DFT results

GAM run on Au2NiSn (P4/mmm, no. 123) finished: c13 = 81.63 GPa, c33 = 136.1 GPa, c44 = 54.49 GPa, Voigt-Reuss-Hill Poisson ratio ν_VRH = 0.340, isotropic aggregate V_P = 3.359 km s⁻¹, speed of sound (shear waves, polycrystal) = 1.656 km s⁻¹
DFT-r2SCAN run on In2Ga3N5 (R3m), +1% uniaxial strain along [11-20] finished: mean atomic volume = 13.1 Å³/atom
DFT-PBEsol run on NiPdSn2 (P21/m, no. 11) finished: ρ = 9.630 g cm⁻³, mean NN distance = 2.662 angstrom, unit-cell parameter a = 5.256 angstrom, b = 4.100 angstrom, c lattice constant = 6.823 angstrom, β angle of the conventional unit cell = 109.3 °
DFT-PBEsol run on BaF6Te (C2/m, no. 12) finished: enthalpy of formation = -2.70 eV atom⁻¹
r2SCAN+rVV10 run on Mo2Se2TaTe4 (P3m1, no. 156) finished: enthalpy of formation = -0.50 eV atom⁻¹
DFT-r2SCAN run on C2SiTi (Pmc21, no. 26) finished: hole effective mass (harmonic mean over directions) = 0.535 m₀
DFT-HSE06 run on mercury sulfide (HgS) (R3m, no. 160) finished: calculated minimum direct band gap = 0.453 eV [experiment: HgS (P3221): band gap = 2.0 eV]
WC run on Al6As3GaP4 (R3m, no. 160), (0001) biaxial strain, ε_∥ = +1.6%, ε_⊥ = 0 finished: calculated band-gap energy = 1.11 eV
DFT (LDA) run on PbSSrTe (R3m, no. 160) finished: incompressibility = 50 GPa
HSEsol+SOC run on CTa2Zn (R-3m, no. 166), same cell size and shape as Mo2ZnC finished: calculated band-gap energy = 0.00 eV
DFT-r2SCAN run on Cu3HgPd (C2/c, no. 15) finished: enthalpy of formation = -0.01 eV atom⁻¹
DFT-PBEsol run on FeSi2Ti2 (C2/m, no. 12), (001)-plane biaxial strain: -1% finished: optical reflectance for 589 nm light = 50.31 %, index of refraction at 589 nm = 3.053, absorption index k at 589 nm = 2.855, index of refraction at 193 nm = 2.049, absorption index k at 193 nm = 2.055
DFT-r2SCAN run on As3GaIn4Sb2 (Cm, no. 8) finished: mean atomic volume = 29.8 Å³/atom
DFT-PBEsol run on Rb3RhH6 (Fm-3m), at 3 GPa finished: average electron effective mass = 0.54 m₀
DFT-r2SCAN run on CsSrH3 (Pm-3m), -1% uniaxial strain along [001] finished: mean atomic volume = 22.8 Å³/atom
r2SCAN+D4 run on In4SSeTe2 (R3m, no. 160) finished: average electron effective mass = 0.12 m₀